Crystal, Symmetry, System, Theory, Remark, Result, experiment
orthorhombic LaSO, Cmce, "(001) biaxial strain, ε = -1.5%", PBEsol, -, E_strained − E_unstrained 4.625 meV per atom; ⟨σ∥⟩ (tension positive) -2.637 GPa, -
Ti2SiO6, C2, -2% uniaxial strain along [001], AM05, -, volume 17.6 Å³/atom, -
orthorhombic PtNiSi2, Pmn2_1, uniaxial strain ∥ [100]: +2.4%, PBEsol, -, a-axis lattice constant 3.583 angstrom; cell length b 5.300 angstrom; c lattice constant 5.696 angstrom; calculated density 9.515 g/cc; mean nearest-neighbour distance 2.350 angstrom; minimum first-shell coordination distance d_min of Si 2.343 angstrom, -
Mn2STe, P21/m, -, SevenNet-0 (machine-learned potential), without LO-TO splitting, highest optical phonon frequency at Γ 246 cm^-1, -
tetragonal Cr2In, I4/mmm, -, SevenNet-l3i5 (machine-learned potential), -, E_form 0.23 eV/atom, -
rhombohedral ordered In0.5Al1.5O3, R3, "(0001) biaxial strain, ε = +1.6%", PBEsol, -, lattice strain Δd/d0 of the (0001) planes -0.994 %, -
hexagonal aluminium, P6/mmm, -, PBE, -, calculated density 2.611 g/cc; mean nearest-neighbour distance 2.706 angstrom; a-axis lattice constant 4.642 angstrom; c lattice constant 2.759 angstrom; mean first-shell distance ⟨R⟩ for the Al site 2.916 angstrom, "Al (face-centered cubic, Fm-3m): density 2.6989 g/cm³"
B1 caesium iodide, -, "(111) biaxial strain, ε = +1%", PBE+D3(BJ), -, "orientationally averaged electronic relative permittivity εr,∞ 2.835; static refractive index n(0) averaged over directions 1.684; extraordinary minus ordinary refractive index -0.005", "unstrained CsI (Pm-3m): electronic permittivity 3 (table mostly at 300 K), refractive index 1.8 (298 K, unactivated)"
cubic perovskite SrTaO3, -, -, rev-vdW-DF2, -, min. optical phonon freq. at Γ (imag. as negative) 103.6 cm^-1, -
tetragonal GeSi2, I-4m2, uniaxial strain ∥ [001]: +1%, PET-OMAD-S (machine-learned potential), -, min. optical phonon freq. at Γ (imag. as negative) 94.91 cm^-1, -
AlAsO4, P3121, +0.8% uniaxial strain along [0001], PBE, -, volume 14.7 Å³/atom, unstrained AlAsO4 (P3121): volume 13.68 Å³/atom (diffraction)
tetragonal InAgO, P4/mmm, -, PBEsol, -, min. optical phonon freq. at Γ (imag. as negative) -78.80 cm^-1, -